First-principles data

crystal & symmetry & case & method & remark & result & lab value \\
\hline
MgZnO$_{2}$ & P3m1, No. 156 & under biaxial strain of +1.5% in the (0001) plane & r2SCAN & - & mean electronic relative permittivity 3.500; long-wavelength refractive index (mean over directions) 1.871 & - \\
gallium nitride & - & - & LDA & - & mean electronic relative permittivity 5.796; long-wavelength refractive index (mean over directions) 2.408 & electronic permittivity = 5.35 (wurtzite, high-frequency), refractive index = 2.33 (hexagonal, at 1240 nm, at 1 eV) \\
ScAlN2 & P3m1 & on the lattice of GaAlN2 & r2SCAN & - & mean electronic relative permittivity 5.301; long-wavelength refractive index (mean over directions) 2.302; birefringence (extraordinary less ordinary index) -0.039 & - \\
C & Fd-3m & - & PBE & - & mean electronic relative permittivity 5.822; long-wavelength refractive index (mean over directions) 2.413; birefringence (extraordinary less ordinary index) 0.000 & electronic permittivity = 5.66 (diamond, square of refractive index), refractive index = 2.417 (diamond, average index); C (graphite, P63/mmc): size of the birefringence = 0.5 (single crystal) \\
tetragonal PTO & - & under biaxial strain of +3% in the (001) plane & LDA & - & mean electronic relative permittivity 7.554; long-wavelength refractive index (mean over directions) 2.748 & unstrained PbTiO3 (P4mm): electronic permittivity = 7 (300 K); unstrained PbTiO3 (tetragonal, P4mm): refractive index = 2.75 (at 589 nm) \\
BaHF & F-43m & - & PW91 & - & mean electronic relative permittivity 2.894; long-wavelength refractive index (mean over directions) 1.701; birefringence (extraordinary less ordinary index) 0.000 & - \\
gallium phosphide & - & - & PBEsol & - & mean electronic relative permittivity 10.64; long-wavelength refractive index (mean over directions) 3.261; birefringence (extraordinary less ordinary index) 0.000 & electronic permittivity = 9.075 (single crystal), refractive index = 3.45 (300 K) \\
InGaAlN$_{3}$ & Cm, No. 8 & - & PBEsol & doubtful & mean electronic relative permittivity 6.212; long-wavelength refractive index (mean over directions) 2.492 & - \\
Al2NP & Cm & - & PBEsol & doubtful & mean electronic relative permittivity 8.377 & - \\
TiPdSn & F-43m, No. 216 & in the HfPdSn lattice & PBEsol & doubtful & mean electronic relative permittivity 25.01; long-wavelength refractive index (mean over directions) 5.001 & - \\
BCT-zinc oxide & - & uniaxial [001] strain of +2%, laterally clamped & PBE & doubtful & mean electronic relative permittivity 5.328; long-wavelength refractive index (mean over directions) 2.308 & unstrained ZnO (P63mc): electronic permittivity = 3.7 (optical frequencies), refractive index = 2.029 (at 589 nm) \\
cadmium sulphide & P6$_{3}$mc, No. 186 & at 0.5 GPa & PBE & doubtful & mean electronic relative permittivity 6.252; long-wavelength refractive index (mean over directions) 2.501 & CdS (hexagonal, P63mc) at ambient pressure: electronic permittivity = 5.3 (298 K); CdS (wurtzite, P63mc) at ambient pressure: refractive index = 2.529 \\
InGaCdO$_{4}$ & R3m, No. 160 & in the InGaZnO$_{4}$ lattice & PBE & doubtful & mean electronic relative permittivity 4.768; long-wavelength refractive index (mean over directions) 2.184 & - \\
Tl$_{3}$AsS$_{3}$ & R3m, No. 160 & - & PBEsol & doubtful & mean electronic relative permittivity 11.38; long-wavelength refractive index (mean over directions) 3.373 & - \\
Mg$_{3}$CTe & Pm-3m, No. 221 & - & PBEsol & doubtful & mean electronic relative permittivity 12.16 & - \\
alpha-cesium chloride & Pm-3m, No. 221 & under biaxial strain of +1.5% in the (001) plane & PBEsol & - & mean electronic relative permittivity 2.929; long-wavelength refractive index (mean over directions) 1.711; birefringence (extraordinary less ordinary index) -0.004 & unstrained CsCl (Pm-3m): electronic permittivity = 2.6 (square of refractive index), refractive index = 1.6347 (at 670.78 nm) \\
zinc silicon nitride & R3m, No. 160 & -3% equibiaxial strain in (0001), other strain components zero & PBE & doubtful & mean electronic relative permittivity 5.772 & - \\
SnPt2S6 & P-31m & -1% biaxial strain in the (0001) plane & PBE+D3(BJ) & doubtful & mean electronic relative permittivity 10.68; long-wavelength refractive index (mean over directions) 3.269 & - \\
KCuO2 & Cmcm & - & PBEsol & doubtful & mean electronic relative permittivity 3.975; long-wavelength refractive index (mean over directions) 1.994 & - \\
H$_{4}$MgO$_{2}$BrCl & Cm, No. 8 & - & PBE+U & - & mean electronic relative permittivity 2.573; long-wavelength refractive index (mean over directions) 1.604 & - \\
ScInN$_{2}$ & Imma, No. 74 & - & PBEsol & doubtful & mean electronic relative permittivity 9.677; long-wavelength refractive index (mean over directions) 3.111 & - \\
cadmium silicon arsenide & I-42d, No. 122 & in the ZnSiAs$_{2}$ lattice & PBEsol & doubtful & mean electronic relative permittivity 12.69; long-wavelength refractive index (mean over directions) 3.562 & unstrained CdSiAs2 (I-42d): electronic permittivity = 11.6 (in the basal plane) \\
MgCd$_{2}$Te$_{3}$ & Imm2, No. 44 & - & PBEsol & doubtful & mean electronic relative permittivity 7.494; long-wavelength refractive index (mean over directions) 2.737 & - \\
STO & P4mm, No. 99 & - & r2SCAN & - & mean electronic relative permittivity 5.526; long-wavelength refractive index (mean over directions) 2.351 & SrTiO3 (cubic perovskite, Pm-3m): electronic permittivity = 5.1 (single crystal, ellipsometry), refractive index = 2.38 (at 633 nm, 298 K) \\